First-principles data

Experiment gives In0.5Ga0.5N (alloy, wurtzite, P63mc) a band gap of 1.75 eV (film, 295 K, optical absorption). At the HISS level, a neutral gallium monovacancy (site 2 of 2) in orthorhombic InGaN₂ (Amm2) (32-atom supercell) shows a theoretical widest gap near the Fermi level of 1.187 eV, a theoretical gap between filled and empty levels of 1.187 eV, a net spin moment of the cell of 3 μB and a largest spin moment on one atom of 0.778 μB.
At the GGA-PBEsol level, Ga5As3Se3 (Pmm2) shows a volume of 23.7 Å³/atom.
According to MS0, the (001) surface of monoclinic Ag₅Al₆ (C2/m) (thickness t = 13.3 Å) (remark: doubtful: it includes the strain energy of another functional's geometry) has a surface energy of 1.17 J/m2.
When InSe (P63/mmc) is measured, the band gap is 1.34 eV (single crystal, 17 K, optical absorption edge). At the HSE06+D3(BJ) level, β-indium(II) selenide (P6₃/mmc) shows a theoretical widest gap near the Fermi level of 1.225 eV and a theoretical gap between filled and empty levels of 1.225 eV.
According to r²SCAN, gold replacing palladium (13-fold site) in tetragonal BaCa₄Pd₅ (P4/mmm) (on 1 of 20 sublattice sites) has a density of states within about 0.4 eV of the Fermi level of 0.302 states/eV per atom.
According to HSE, the (101) surface of V5MoMn4 (P4/mmm) (8.5 Å film) (remark: doubtful: it includes the strain energy of another functional's geometry) has a surface energy of 3.71 J/m2.
At the r2SCAN+D3(BJ)-ATM+SOC level, a neutral yttrium monovacancy in hexagonal YAuSi (P6₃/mmc) (24-atom supercell) shows a density of states within about 0.4 eV of the Fermi level of 0.444 states/eV per atom.
At the r2SCAN+SOC level, the (11-20) surface of trigonal CsYCdBr₆ (P312) (thickness t = 3.6 Å) (remark: doubtful: it includes the strain energy of another functional's geometry) shows a surface energy of 0.16 J/m2.
At the HSE level, monoclinic CuInGa₃ (P2₁/m) shows a density of states within about 0.2 eV of the Fermi level of 0.275 states/eV per atom.
According to HSE, a neutral O interstitial in B6PAs3Sb2 (P3m1) (48-atom cell) has a theoretical widest gap near the Fermi level of 0.666 eV and a theoretical gap between filled and empty levels of 0.666 eV.
At the HSE12 level, zinc replacing nickel (site 1 of 6) in trigonal Co₅Pt₃Ni₆ (P3m1) (16.7% Zn doping) (remark: doubtful: the cell isn't fully relaxed) shows a density of states within about 0.4 eV of the Fermi level of 0.296 states/eV per atom, a spin polarisation near the Fermi level of -16.50 %, a net spin moment of the cell of 15.31 μB and a largest spin moment on one atom of 2.374 μB.
According to GGA-PBEsol, the (001) surface of monoclinic Mg₅Pt₂ (C2/c) (thickness t = 11.2 Å) has a theoretical band gap of 0.00 eV.
According to r²SCAN, arsenic replacing selenium (site 2 of 9) in a sheet of HfSn₄SSe₉ (on 1 of 18 sublattice sites) has a lattice constant a of 3.783 Å, a lattice constant b of 16.70 Å, a height between the outermost atoms of 3.327 Å, a mean distance from the doped site to its 3 nearest neighbours of 2.716 Å and a change in area per atom of -0.351 %.
At the r²SCAN level, the (001) surface of monoclinic Nb₄Pt (C2/m) (thickness t = 8.2 Å) shows a density of states within about 0.2 eV of the Fermi level of 1.006 states/eV per atom.
At the rev-vdW-DF2 level, W6Se3S (Amm2) (remark: doubtful: it includes the strain energy of another functional's geometry) shows an energy of mixing from W3S2 and W3Se2 in the I4/mmm structure of 16.50 meV/atom.
According to MS-PBEl, a neutral carbon-on-nitrogen antisite defect in rhombohedral Nb₆C₃N (R3) (40-atom supercell, referenced to the pure elements) (remark: doubtful: it includes the strain energy of another functional's geometry) has a defect formation energy of 1.02 eV.
At the r²SCAN level, a neutral tantalum-on-molybdenum antisite defect in trigonal TaMoCN (P-3m1) (32-atom supercell) shows a density of states within about 0.4 eV of the Fermi level of 0.287 states/eV per atom.
Experimentally, CaF2 (Fm-3m) has a surface energy of 0.45 J/m² (298 K). According to PET-MAD-S 1.6 (machine-learned potential), the (311) surface of fluorite calcium difluoride (thickness t = 4.9 Å) has a surface energy of 1.21 J/m2.
According to r2SCAN+D3(BJ)-ATM, the (100) surface of zircon-type LuVO4 (I41/amd) (7.0 Å film) has an electron affinity of 4.17 eV.
According to HSE, Ca4Cd2AsPSb2 (Cm) (remark: doubtful: it includes the strain energy of another functional's geometry) has an energy of mixing from Ca2CdAsSb and Ca2CdPSb in the Cmc21 structure of 0.955 meV/atom.
According to PET-OMat-S (machine-learned potential), orthorhombic Pt₄NiGa (Cmmm) (remark: without LO-TO splitting) has a top optical phonon of 234 cm-1.
According to GGA-PBEsol, N substituting for O (5-fold site) in Ba2CuWO6 (I4/mmm) (1 in 24) (remark: doubtful: the moment doesn't fit the electron count, so bands are partly filled on this k-mesh) has a density of states within about 0.4 eV of the Fermi level of 0.246 states/eV per atom, a spin polarisation near the Fermi level of -28.56 %, a net spin moment of the cell of 2.393 μB and a largest spin moment on one atom of 0.685 μB.
At the r²SCAN level, a neutral In vacancy in NiAgIn4 (P4/mmm) (24-atom cell, from the pure elements) (remark: doubtful) shows a defect formation energy of 1.31 eV.
At the PBEsol+DMFT level, lithium replacing copper (next to 6 Co and 6 Cu) in rhombohedral Co₂AgCu₂ (R3m) (on 1 of 14 sublattice sites) shows a largest lasting moment of a d shell in the paramagnet of 1.323 μB and a largest instantaneous moment of a d shell of 1.762 μB.